Computed values

r2SCAN+SOC gives Ca2InGaN2 in No. 99 an atomic volume of 17.0 Å³ per atom.

r2SCAN+rVV10 predicts that Hf2WAg in No. 123 has an atomic volume of 18.8 Å³ per atom.

GGA-PBEsol gives SrMgTe2 in No. 166 an atomic volume of 30.7 Å³ per atom.

GGA-PBEsol gives CaLaIrRuSn2 in No. 25 an atomic volume of 23.6 Å³ per atom.

optB88-vdW predicts that SrZnAsI in R-3m has an atomic volume of 30.7 Å³ per atom.

r²SCAN predicts that BeZn4S5 in I-4m2 (-1.2% biaxial strain in the (001) plane) has an atomic volume of 18.3 Å³ per atom.

r²SCAN predicts that CuAg2In in I4/mmm has an atomic volume of 16.9 Å³ per atom.

mBEEF predicts that NbSi3CGe3 in No. 38 has an atomic volume of 15.3 Å³ per atom.

GFN1-xTB (tight binding) gives Si2CGe in No. 115 an atomic volume of 16.3 Å³ per atom.

GGA-PBEsol predicts that VNi2Ag in No. 123 has an atomic volume of 12.5 Å³ per atom.

GGA-PBEsol gives RbSnInBr4Cl2 in No. 5 an atomic volume of 36.5 Å³ per atom.

r2SCAN+D3(BJ) gives Na3Li3H4At2 in C222 an atomic volume of 17.1 Å³ per atom.

HSE predicts that La2CuAuZn4Ge2 in No. 38 has an atomic volume of 19.8 Å³ per atom.

PET-OMat-S (machine-learned potential) gives Ta3Li2 in No. 139 an atomic volume of 17.9 Å³ per atom.

PET-OMAD-S (machine-learned potential) predicts that TlAlPAs in P-4m2 has an atomic volume of 24.8 Å³ per atom.

HSE predicts that FrCsAt2 in P4/mmm has an atomic volume of 54.4 Å³ per atom.

PET-OMat-S (machine-learned potential) gives GaAl2N3 in P63mc (-1% biaxial strain in the (0001) plane) an atomic volume of 10.8 Å³ per atom.

PET-OMAD-S (machine-learned potential) gives SrMg2InAl in I4mm an atomic volume of 26.1 Å³ per atom.

r²SCAN gives NbRuSi in P4/nmm an atomic volume of 15.2 Å³ per atom.

vdW-DF-cx gives Sn2Pb3Si3 in No. 35 ((001) in-plane biaxial strain of +0.5%) an atomic volume of 31.7 Å³ per atom.

r²SCAN gives MgCu2O4 in No. 53 an atomic volume of 10.4 Å³ per atom.

PET-MAD-S 1.6 (machine-learned potential) gives BaCuAs2 in No. 63 ((001) in-plane biaxial strain of -1.5%) an atomic volume of 22.3 Å³ per atom.

rMS-RPBEl gives Lu2S in No. 186 an atomic volume of 23.6 Å³ per atom.

HSE gives MnRh2Al3 in No. 123 ((110) in-plane biaxial strain of +2%) an atomic volume of 14.0 Å³ per atom.

GGA-PBEsol predicts that HfCuSi2 in No. 129 has an atomic volume of 14.8 Å³ per atom.

DFT-LDA gives RbNaPH in No. 156 an atomic volume of 22.5 Å³ per atom.

HSE gives TiW2NbC2 in Pm an atomic volume of 12.7 Å³ per atom.

PET-MAD-S 1.6+D3(BJ) (machine-learned potential) predicts that PbHg7SSe7 in No. 156 has an atomic volume of 29.9 Å³ per atom.

DFT-LDA gives PdSeO3 in P21/m (-2.4% biaxial strain in the (001) plane) an atomic volume of 13.7 Å³ per atom. Experiment gives unstrained PdSeO3 (P21/m) a volume of 15.14 Å³/atom (193 K, diffraction).

r2SCAN+SOC predicts that Zn2Hg4Se5Te in P3m1 has an atomic volume of 28.0 Å³ per atom.

DFT-LDA gives Ti6CN5 in P-31m an atomic volume of 9.2 Å³ per atom.

HSE predicts that YNiAg in No. 63 has an atomic volume of 19.0 Å³ per atom.